[GFN1-xTB (tight binding)] Ag2I3 (space group #167), pressure: 4 GPa: mean atomic volume = 30 Å³ per atom
[LDA] GeSi3C3Sn (space group #156), biaxial ε_∥ = +2.4%, (11-20) plane: mean atomic volume = 14 Å³ per atom
[GGA-PBE] cubic BaZrO3: mean atomic volume = 15 Å³ per atom [lab value: volume 14.73 Å³/atom (diffraction)]
[GGA-PBEsol] delta-NbN, pressure: 4.5 GPa: mean atomic volume = 10 Å³ per atom [lab value: NbN (Fm-3m) at ambient pressure: volume 10.57 Å³/atom (diffraction)]
[LDA] FeNiSi2 (space group #4), biaxial ε_∥ = -3%, (001) plane: mean atomic volume = 10 Å³ per atom
[GGA-PBEsol] GeSi3O8 (space group #5): mean atomic volume = 15 Å³ per atom
[GGA-PBEsol] Eu6ZnIn (space group #187): mean atomic volume = 30 Å³ per atom
[LDA] Ni6Ge2P (space group #189), biaxial ε_∥ = -1%, (0001) plane: mean atomic volume = 11 Å³ per atom
[GFN1-xTB (tight binding)] GeSi5N8 (space group #6), biaxial ε_∥ = -1%, (001) plane: mean atomic volume = 11 Å³ per atom
[PET-OMat-S (machine-learned potential)] IrAg3 (space group #25): mean atomic volume = 17 Å³ per atom
[GGA-PBEsol] W2MoSi6 (space group #12), under uniaxial strain of +1.5% in the [100] direction: mean atomic volume = 13 Å³ per atom
[GGA-PBE] Li6PBi (space group P-6m2), +1.5% biaxial strain in the (0001) plane: mean atomic volume = 19 Å³ per atom
[GGA-PBEsol] antiperovskite ZnCo3C, non-spin-polarized: mean atomic volume = 10 Å³ per atom
[PET-OMat-S (machine-learned potential)] Fe3PdNi2 (space group #12), biaxial ε_∥ = +1%, (001) plane: mean atomic volume = 12 Å³ per atom
[PET-OMat-S (machine-learned potential)] TaMo (space group #65): mean atomic volume = 17 Å³ per atom
[r²SCAN] TaPbSe2 (space group #187), pressure: 4 GPa: mean atomic volume = 23 Å³ per atom [lab value: TaPbSe2 (P-6m2) at ambient pressure: volume 23.96 Å³/atom (diffraction)]